First-principles data

With PBE, we obtain for cubic Laves phase PbAu2 a bulk modulus of 87 GPa.
Calculations on TiCaBaO4 (#107) with MACE-MPA-0 (machine-learned potential) yield a volume of 14.4 Å³/atom.
With PBE+D3(BJ), we obtain for ZrSSe (#12) (on the lattice of SnSSe) a lowest optical phonon at the zone centre (negative if imaginary) of 61.49 cm⁻¹.
With PBEsol, we obtain for InAlGaScO6 (#146) a calculated band gap of 3.32 eV.
Calculations on Co2Hf (#227) with PET-OMat-S (machine-learned potential) yield a shear modulus (Hill average) of 72.07 GPa, a Young's modulus (Hill average) of 189.3 GPa, an elastic constant C11 of 251.1 GPa, an elastic constant C12 of 128.1 GPa, an elastic constant C44 of 80.10 GPa and a Poisson's ratio (Hill average) of 0.313. In the lab, it shows a C11 of 256 GPa.
With r2SCAN, we obtain for ordered Mg0.75Cd0.25O (#221) a Poisson's ratio (Hill average) of 0.250, a longitudinal speed of sound in a polycrystal of 7.698 km/s, a transverse speed of sound in a polycrystal of 4.444 km/s and an elastic Debye temperature of 668.7 K.
With LDA, we obtain for EuMg (#221) (-3% uniaxial strain along [001]) a mean Fermi velocity of 4.740 10⁵ m/s and a largest spin moment on one atom of 7.213 μB.
Calculations on Pb2HfTiO6 (P4/mmm) with HSEsol yield a calculated band gap of 2.85 eV.
Calculations on ordered ThSbTe0.5Se0.5 (#11) (at 3 GPa) with AM05 yield a density of states within about 0.4 eV of the Fermi level of 0.538 states/eV per atom.
Calculations on SnGeTiSiO8 (Imm2) with RPBE yield an electron effective mass of 1.48 m_e.
With PET-OMat-S (machine-learned potential), we obtain for K2PtC2 (P-3m1) (+3% uniaxial strain along [11-20], other dimensions held) an energy relative to the unstrained cell of 2.651 meV/atom and a uniaxial stress, positive in tension of 1.125 GPa.
With SevenNet-0 (machine-learned potential), we obtain for sellaite (MgF2) a volume of 11.3 Å³/atom. In the lab, it shows a volume of 10.88 Å³/atom (diffraction).
Calculations on Sn3Hf3N8 (#174) with r2SCAN yield a shear modulus (Hill average) of 24.37 GPa, a Young's modulus (Hill average) of 68.74 GPa, an elastic constant C11 of 142.1 GPa, an elastic constant C12 of 123.2 GPa and an elastic constant C13 of 94.12 GPa.
With rev-vdW-DF2, we obtain for AuLiSb (#216) a volume of 22.4 Å³/atom.
Calculations on MgTiO3 (P4mm) (at 5 GPa) with r2SCAN yield a change in volume of -5.991 %.
With HSE06, we obtain for Hf4S5Se3 (Cm) (at 4 GPa) (remark: doubtful: the step to a band edge, which was taken from another method's bands, may not hold here) a calculated smallest direct gap of 0.991 eV.
Calculations on MgO (Fm-3m) with revPBE+D3(BJ) yield an elastic constant C44 of 146.8 GPa. Measurements on MgO (Fm-3m) find a C44 of 155 GPa.
Calculations on Sn6S5Se (#164) with PBEsol yield an elastic constant C44 of 52.09 GPa, a Poisson's ratio (Hill average) of 0.271, a longitudinal speed of sound in a polycrystal of 4.372 km/s, a transverse speed of sound in a polycrystal of 2.451 km/s and an elastic Debye temperature of 281.4 K.
Calculations on Al2GaAs3 (#156) with PBEsol yield a bulk modulus of 71 GPa.
Calculations on C15 Zn2Hf (#227) with WC yield a volume of 15.6 Å³/atom. As measured, it has a volume of 16.34 Å³/atom (diffraction).
With PBEsol, we obtain for AlLu2As3 (#187) a density of 7.803 g/cm³, a mean distance to the nearest neighbour of 2.757 Å, a lattice constant a of 3.866 Å, a lattice constant c of 9.894 Å and a mean distance from the Lu site to its 6 nearest neighbours of 2.809 Å.
With r2SCAN+rVV10, we obtain for a two-dimensional structure of ordered GeSe0.5Te0.5 (-2% uniaxial strain in its plane, at right angles to a shortest lattice vector) an electron affinity of 3.68 eV.
With r2SCAN, we obtain for Si11C (#6) (+1% biaxial strain in the (001) plane, other dimensions held) a mean distance to the nearest neighbour of 2.214 Å, a shortest distance from Si to its first shell of neighbours of 1.945 Å and a longest distance from Si to its first shell of neighbours of 2.472 Å.
Calculations on GaIn2P3 (#44) (+1.6% uniaxial strain along [010], other dimensions held) with PBEsol yield a hole mass (harmonic mean over directions) of 0.133 m_e, an energy relative to the unstrained cell of 2.320 meV/atom and a uniaxial stress, positive in tension of 2.023 GPa.
Calculations on SnZrHfS6 (#156) with PBEsol (remark: doubtful: it includes the strain energy of another functional's geometry) yield a formation energy of -0.94 eV/atom.
With PBEsol, we obtain for Mo3W4Ta (#65) (+2% uniaxial strain along [010], other dimensions held) a density of states within about 0.2 eV of the Fermi level of 0.468 states/eV per atom, an energy relative to the unstrained cell of 8.584 meV/atom and a uniaxial stress, positive in tension of 8.895 GPa.
Calculations on ordered Ga0.5Al1.5O3 (#148) (R-3 order with 12% unlike pairs) with r2SCAN (remark: doubtful: it includes the strain energy of another functional's geometry) yield an energy relative to the R3 order of 1.226 meV/atom.
Calculations on NiCu2AuSn2 (I4mm) with PBE yield a density of states within about 0.2 eV of the Fermi level of 0.369 states/eV per atom.
Calculations on ordered Mg0.5Zn0.5Se (#156) (-1.6% biaxial strain in the (0001) plane) with PET-MAD-S 1.6 (machine-learned potential) yield an energy relative to the unstrained cell of 3.992 meV/atom and a mean in-plane stress, positive in tension of -1.662 GPa.
Calculations on ordered Zr0.75Ti0.25O2 (#21) (-1.5% biaxial strain in the (100) plane) with PBEsol yield a calculated band gap of 2.89 eV.
With PET-OMat-S (machine-learned potential), we obtain for 6H-SiC (#186) (started as P63mc) an energy relative to the Cm structure of -598.9 meV/atom.
Calculations on Cd5MgS3Se3 (#156) with HSE06@PBE yield a calculated smallest direct gap of 1.599 eV.